According to PBE+U, orthorhombic CsFeNb2O7 in Pmc21, No. 26 has a volume of 14.4 Å³ per atom. At the PBE+D3(BJ) level, trigonal Hf2SSe3 in P-3m1, No. 164 (P-3m1 site ordering, fraction of unlike pairs = 12%) shows a volume of 23.5 Å³ per atom. At the HSE06@PBE level, MoSeS in P-3m1 (-0.5% uniaxial strain along [11-20]) shows a calculated electronic band gap of 1.11 eV. Experimentally, MoSeS (P3m1) has an optical gap of 1.68 eV (film, 1 layer, photoluminescence). According to GGA-PBE, trigonal PdNi3Si2 in P-3m1, No. 164 has an a-axis lattice constant of 3.947 Å, a c-axis length of 5.294 Å, a ρ_calc of 7.874 g cm⁻³ and a mean nearest-neighbour distance of 2.389 Å. At the DFT-LDA level, rhombohedral Ge2Bi2Te5 in R3m, No. 160 ((0001) in-plane biaxial strain of -1%) (remark: doubtful: the gap is so narrow that the bands may be crossed or inverted) shows a calculated electronic band gap of 0.13 eV. According to r²SCAN, cubic LiMgPtSn in F-43m, No. 216 (remark: without LO-TO splitting) has a highest Γ-point phonon frequency of 344 1/cm. At the DFT-LDA level, hexagonal B2NP in P-6m2, No. 187 (remark: without LO-TO splitting) shows a highest Γ-point phonon frequency of 1372 1/cm. At the GGA-PBE level, zinc-blende GaSb in F-43m shows a hardness (Vickers, empirical estimate) of 4.400 GPa, a polycrystalline longitudinal elastic wave velocity vl of 3.984 km/s, a shear sound speed (polycrystalline) of 2.362 km/s and a Debye temperature ΘD from the average sound velocity of 249.4 K. Experimentally, GaSb (F-43m) has a microindentation hardness of 469 kgf/mm², a longitudinal speed of sound of 4.3 km/s, a transverse speed of sound of 2.52 km/s and a Debye temperature of 266 K (referred to 0 K). According to GGA-PBE, V2RhCoGe2 in Pmn21 has a density of states within about 0.4 eV of the Fermi energy of 0.997 states/eV per atom. At the GGA-PBEsol level, HfTiO4 in P21/m (on the lattice of HfZrO4) shows a mean nearest-neighbour distance of 1.956 Å and an average distance from the Ti site to its 4 nearest neighbors of 1.951 Å. At the PET-MAD-S 1.6 (machine-learned potential) level, orthorhombic Pb2SSe in Imma, No. 74 shows a volume of 28.2 Å³ per atom. According to WC, a sheet of CrBr3 (+1.5% biaxial strain in its plane) has an electron affinity (EA) of 4.91 eV.